DFT results

We ran PET-MAD-S 1.6 (machine-learned potential) on PbZrN2 [I-42d] and found that its V/N is 18.3 Å3/atom.

When PtSn2Nb2S10 [P-3m1] is calculated with rev-vdW-DF2, the V/N is 20.7 Å3/atom.

When Br2 O6 Sb4 Sr1 [I4/mmm] ((001)-plane biaxial strain: +0.75%) is calculated with HSE06+D3, the V/N is 18.0 Å3/atom.

When wurtzite-stannite Cu2HgGeS4 is calculated with DFT-HSE06, the V/N is 20.2 Å3/atom. In the lab, Cu2HgGeS4 (I-42m) shows a volume of 19.84 Å³/atom (diffraction).

When Ta4Te7S [Pm] (+4.5% biaxial strain in the (001) plane) is calculated with r2SCAN+D3(BJ), the V/N is 27.5 Å3/atom.

We ran DFT-r2SCAN on Bi1 In2 Li1 Se2 [I-4m2] and found that its V/N is 30.1 Å3/atom.

When MgSc2GeN4 [I-42m] is calculated with DFT-r2SCAN, the V/N is 13.2 Å3/atom.

We ran r2SCAN+rVV10 on Mo1 Se4 Ta2 Te2 [P3m1] ((0001)-plane biaxial strain: +3%) and found that its V/N is 25.3 Å3/atom.

When Co1 Fe3 Mn1 Pd1 [P3m1] is calculated with PET-OMat-S (machine-learned potential), the V/N is 12.5 Å3/atom.

When C4H4N6Te5 [P21/c] is calculated with r2SCAN+D3(BJ), the V/N is 18.8 Å3/atom.

We ran r2SCAN+D3(BJ) on OsF6 [R-3] and found that its V/N is 13.6 Å3/atom. Experimentally, OsF6 (Pnma) has a volume of 14.16 Å³/atom (diffraction).

We ran MACE-MPA-0+D3(BJ) (machine-learned potential) on C18H8N4O2 [C2/m] (under an applied pressure of 1 GPa) (remark: doubtful: it relaxed to a cell whose proportions differ from the given one's by over 8%) and found that its V/N is 9.7 Å3/atom. In the lab, C18H8N4O2 (C2/m) at ambient pressure shows a volume of 10.04 Å³/atom (296 K, diffraction).